First-principles data

DFT (PBEsol) predicts that Ni4Ti3 (R-3) has an average volume per atom of 12.6 Å^3/atom. In experiments on it, the volume is 13.23 Å³/atom (diffraction).

DFT-LDA predicts that rock-salt ScN (Fm-3m) (biaxially strained by -1.5% in the (001) plane) has a strain energy per atom of 7.955 meV atom⁻¹ and a mean in-plane stress (negative in compression) of -8.128 GPa.

DFT (PBEsol) gives a 2D form of WTeSe (in-plane ε_xx = ε_yy = +0.75%) an IP of 4.89 eV.

r2SCAN meta-GGA gives AlTi3Ge2 (P6_3/mmc) a density of states within about 0.4 eV of the Fermi energy of 0.494 states/eV per atom.

DFT-LDA gives PdMg2 (P6_222) (in the unit cell of Mg2Ni) a calculated energy gap of 0.00 eV.

r2SCAN meta-GGA gives wurtzite AlAs (P63mc) (on the lattice of GaAs) a second-order elastic constant C13 of 36.30 GPa, a second-order elastic constant C33 of 163.9 GPa, a second-order elastic constant C44 of 35.93 GPa, an isotropic Poisson ratio (VRH) of 0.262, a longitudinal wave velocity of the polycrystalline aggregate of 6.066 km/s and a S-wave velocity of the polycrystalline material of 3.444 km/s. Experimentally, unstrained AlAs (F-43m) has a Poisson's ratio of 0.27 and a longitudinal speed of sound of 5.7 km/s (approximate, derived from GaAs/AlAs superlattice line frequencies with elastic model, along growth axis, Raman folded acoustic phonons).

revPBE gives Be2CaCS (P3m1) an average volume per atom of 13.3 Å^3/atom.

SevenNet-l3i5 (machine-learned potential) gives tetragonal InTe (at 6 gigapascals) an average volume per atom of 27.6 Å^3/atom. In the lab, InTe (Fm-3m) at ambient pressure shows a volume of 29.22 Å³/atom (diffraction).

DFT (PBE) gives tetragonal TiPbO3 (P4mm) (uniaxial strain ε = -1.5% along [100]) (remark: without LO-TO splitting) a maximum zone-center phonon frequency (no LO-TO splitting) of 755 cm⁻¹. Experiment gives unstrained TiPbO3 (tetragonal, P4mm) a highest zone-centre phonon of 794 cm⁻¹ (single crystal, A1(LO3) mode, Raman).

DFT-LDA predicts that CuCoW6 (Pm-3) (remark: doubtful: the average over energy may be far from the value at the Fermi level itself, and can even change the other way) has a density of states within about 0.2 eV of the Fermi energy of 1.175 states/eV per atom.

HSEsol gives a 2D form of HAlO2 (remark: doubtful: the run may have ended in a false, metastable or unconverged electronic or spin state) an E_vac − E_CBM of 1.18 eV.

DFT (PBE) gives ZnCdSSe (P3m1) (biaxially strained by +1% in the (0001) plane) (remark: doubtful) a mean clamped-ion dielectric constant of 6.717.

PET-OMat-S+D3(BJ) (machine-learned potential) predicts that Sn2S3Se (P3m1) (biaxially strained by +2% in the (0001) plane) has an average volume per atom of 23.9 Å^3/atom.

RPBE predicts that V3MnLi2O8 (R3m) has a highest spin magnetic moment among all atomic sites of 4.069 μ_B.

PW91 predicts that Ti2WZrSi4 (Pmm2) (remark: doubtful: it includes the strain energy of another functional's geometry) has a heat of formation of -0.33 eV/atom.

SevenNet-0 (machine-learned potential) predicts that Zn5MgO6 (Cm) (biaxially strained by -2.4% in the (001) plane) has a strain energy per atom of 9.670 meV atom⁻¹ and a mean in-plane stress (negative in compression) of -5.316 GPa.

PBE+D3(BJ) gives B2NP (P-4m2) an average electron effective mass of 0.27 m0.

SCAN gives GaInSb2 (P3m1) (biaxially strained by -3.6% in the (10-10) plane) a calculated energy gap of 0.00 eV. In experiments on unstrained Ga0.5In0.5Sb (alloy, F-43m), the band gap is 0.34 eV.

DFT (PBE) gives zhangpeishanite (BaFCl) an average volume per atom of 23.9 Å^3/atom. In the lab, it shows a volume of 23.56 Å³/atom (diffraction).

PBE+U gives MnAgRbO3 (Pna2_1) a highest spin magnetic moment among all atomic sites of 3.230 μ_B.

SevenNet-l3i5 (machine-learned potential) predicts that AlHf4N3 (P6_3/mmc) has a lowest zone-centre optic mode frequency (negative when imaginary) of 26.27 cm⁻¹.

GFN1-xTB (tight binding) gives Ni8GeSi7 (Pm) (biaxially strained by +3% in the (100) plane) (remark: doubtful: it relaxed to a cell whose proportions differ from the given one's by over 8%) a strain energy per atom of 4.618 meV atom⁻¹ and a mean in-plane stress (negative in compression) of 1.758 GPa.

DFT-LDA predicts that AlGaO3 (Pm-3m) has a heat of formation of -1.86 eV/atom.

DFT (PBE) predicts that Cu5AgPt2 (Cmmm) (biaxially strained by +0.75% in the (010) plane) (remark: doubtful) has a density of states within about 0.2 eV of the Fermi energy of 0.364 states/eV per atom.

HSE06 hybrid DFT predicts that a 2D form of GeSe has an E_vac − E_CBM of 3.23 eV.

PET-OMat-S+D3(BJ) (machine-learned potential) predicts that Hf3ZrS8 (C2/m) (-0.8% uniaxial strain along [001]) has an average volume per atom of 21.5 Å^3/atom.

MACE-MPA-0 (machine-learned potential) gives PtCoB (Ima2) a heat of formation of -0.14 eV/atom.

DFT (PBE) predicts that tetragonal GeO2 has a second-order elastic constant C33 of 495.5 GPa, a second-order elastic constant C44 of 130.1 GPa, an isotropic Poisson ratio (VRH) of 0.248, a longitudinal wave velocity of the polycrystalline aggregate of 7.839 km/s, a S-wave velocity of the polycrystalline material of 4.538 km/s and a Θ_D (elastic) of 701.8 K. When it is measured, the C33 is 599.4 GPa (single crystal, ultrasonics), the C44 is 161.5 GPa (rutile structure, 298 K), the Poisson's ratio is 0.256 (rutile, 293 K, Hill average of single-crystal elastic constants, ultrasonic pulse), the longitudinal speed of sound is 8.56 km/s (rutile, 298 K), the transverse speed of sound is 4.902 km/s (rutile, 293 K, Hill average of single-crystal elastic constants, ultrasonic pulse) and the Debye temperature is 870 K (tetragonal).

HSE06@PBE predicts that cubic perovskite SrCsF3 has a calculated energy gap of 8.52 eV.

DFT (PBEsol) predicts that AlGa2SbAs2 (P3m1) has a heat of formation of -0.22 eV/atom.

HSE03 predicts that SnSe2 (P-3m1) (in the unit cell of PtSe2) has a calculated energy gap of 0.00 eV. As measured, unstrained SnSe2 (phase not stated) has a band gap of 1.0 eV (single crystal, indirect).

DFT (PBE) predicts that orthorhombic SrH2 (biaxially strained by -3.6% in the (001) plane) has an orientationally averaged effective hole mass (harmonic average) of 2.584 m0, a strain energy per atom of 9.968 meV atom⁻¹ and a mean in-plane stress (negative in compression) of -2.985 GPa.